Calculated properties

Within HSE, InSiCN (space group P3m1) is found to have a mean electron effective mass of 0.25 electron masses.
When InN (F-43m) is measured, the highest zone-centre phonon is 457 cm⁻¹ (film, Raman scattering). InN (space group F-43m) (+1.6% biaxial strain in the (001) plane) was studied in GGA-PBEsol (remark: without LO-TO splitting), where its highest zone-center phonon frequency equals 450 cm⁻¹.
AlAg2Ca2 (space group Immm) was studied in r²SCAN, where its density equals 4.478 g/cm³, its mean distance to the nearest neighbour equals 2.879 Å, its lattice constant a equals 4.483 Å, its lattice constant b equals 5.828 Å, its lattice constant c equals 9.166 Å and its mean distance from the Ca site to its 15 nearest neighbours equals 3.464 Å.
Within r²SCAN, ordered Mg0.2Zn0.8S (space group I-4m2) is found to have a hole mass (harmonic mean over directions) of 0.493 m_e.
Ca4Cs4SbPAs2 (space group I4mm) was studied in PET-MAD-S 1.6 (machine-learned potential), where its shear modulus (Hill average) equals 11.87 GPa, its Young's modulus (Hill average) equals 29.82 GPa, its highest zone-centre vibration of the computed cell equals 249.9 cm⁻¹, its energy of mixing from Cs2Ca2PAs and Cs2Ca2SbAs in the P4mm structure equals 1.754 meV/atom, its Poisson's ratio (Hill average) equals 0.256 and its longitudinal speed of sound in a polycrystal equals 3.168 km/s.
Au2InSb (space group Pm) (-1.5% [010] uniaxial strain) was studied in r²SCAN (remark: without LO-TO splitting), where its highest zone-center phonon frequency equals 143 cm⁻¹.
löllingite (iron diarsenide) was studied in GGA-PBEsol (remark: without LO-TO splitting), where its highest zone-center phonon frequency equals 342 cm⁻¹.
InCuSiSe4 (space group I-4) was studied in HSE, where its formation energy equals -0.56 eV per atom.
Within r²SCAN, Al2Ni4ZrY (space group P-6m2) (constrained to the ScZrNi4Al2 lattice) is found to have a calculated band gap of 0.00 eV.
BePb3N2O (space group P4/mmm) was studied in r²SCAN, where its volume equals 17.0 Å³ per atom.
ordered Hf0.25Zr0.75O2 (space group I-42m) was studied in GGA-PBEsol, where its lowest optical phonon at the zone centre (negative if imaginary) equals 83.97 cm⁻¹, its mean lattice thermal conductivity at 300 K equals 3.742 W/(m K), its lattice thermal conductivity across the c axis at 300 K equals 4.028 W/(m K), its lattice thermal conductivity along the c axis at 300 K equals 3.171 W/(m K) and its mean lattice thermal conductivity at 300 K with a single isotope of each element equals 3.748 W/(m K).
PtRu (space group P-3m1) was studied in GGA-PBEsol, where its volume equals 14.2 Å³ per atom.
In4S2Te3Se (space group P1) (under biaxial strain of -1% in the (010) plane) was studied in DD-RSH-CAM, where its calculated band gap equals 2.10 eV.
Within r²SCAN, ZnCaSSe (space group P-4m2) (remark: without LO-TO splitting) is found to have a highest zone-center phonon frequency of 335 cm⁻¹.
Within SevenNet-l3i5 (machine-learned potential), ZnHgBe2Se4 (space group Cm) is found to have a volume of 22.2 Å³ per atom.
Within GGA-PBEsol, Al3Nb3Si2C4 (space group P-3m1) (remark: without LO-TO splitting) is found to have a highest zone-center phonon frequency of 696 cm⁻¹.
Within SevenNet-0 (machine-learned potential), KHI2 (space group I4/mcm) is found to have a lowest optical phonon at the zone centre (negative if imaginary) of -1102 cm⁻¹.
Within r²SCAN, TaCo2Ni (space group P4/mmm) is found to have a volume of 11.8 Å³ per atom.
Al2ScSn (space group P4/mmm) (on the lattice of Mg2ScSn) was studied in HSE, where its calculated band gap equals 0.00 eV.
GaAgSc (space group P-6m2) was studied in vdW-DF3-opt1, where its density of states within about 0.2 eV of the Fermi level equals 0.720 states/eV per atom and its mean Fermi velocity equals 4.234 10⁵ m/s.
SrSnN2 (space group I-42d) was studied in r²SCAN, where its volume equals 17.1 Å³ per atom.
In experiments on LaVO4 (P21/c), the volume is 13.91 Å³/atom (diffraction). tetragonal lanthanum vanadate (space group I41/amd) was studied in r2SCAN+D3(BJ), where its volume equals 15.1 Å³ per atom.
Within MACE-MPA-0 (machine-learned potential), Ga5RuY (space group P4/mmm) is found to have a formation energy of -0.51 eV per atom.
Within r²SCAN, WTiN2 (space group I41/amd) is found to have a volume of 9.8 Å³ per atom.
Within PET-OMat-S (machine-learned potential), Ag3Fe3O4 (space group R-3m) (remark: not the ground state) is found to have a volume of 17.5 Å³ per atom.
Within HSE, Cu2Al2SeS3 (space group C2) (-1% uniaxial strain along [010]) is found to have a longest distance from Se to its first shell of neighbours of 2.453 Å and a mean transverse strain of 0.365 %.
IrRbK2H6 (space group Fm-3m) was studied in GGA-PBEsol, where its mean electron effective mass equals 0.46 electron masses.
PdNiMg2 (space group Fm-3m) was studied in vdW-DF-C09, where its density of states within about 0.2 eV of the Fermi level equals 0.512 states/eV per atom and its mean Fermi velocity equals 5.906 10⁵ m/s.
Within GGA-PBEsol, Sn5Si7 (space group Cm) (at a pressure of 1.5 GPa) is found to have a lattice constant a of 11.50 Å, a lattice constant b of 4.062 Å, a lattice constant c of 13.63 Å, a density of 4.139 g/cm³, a mean distance to the nearest neighbour of 2.440 Å and a shortest distance from Si to its first shell of neighbours of 2.330 Å.
Cu2AuPd (space group R3m) was studied in r2SCAN+rVV10, where its formation energy equals -0.01 eV per atom.
In4N3As (space group Pm) was studied in GGA-PBEsol, where its density of states within about 0.2 eV of the Fermi level equals 0.103 states/eV per atom.
Within EV93, Zn2K3CsSe4 (space group Cm) is found to have a mean electron effective mass of 0.29 electron masses.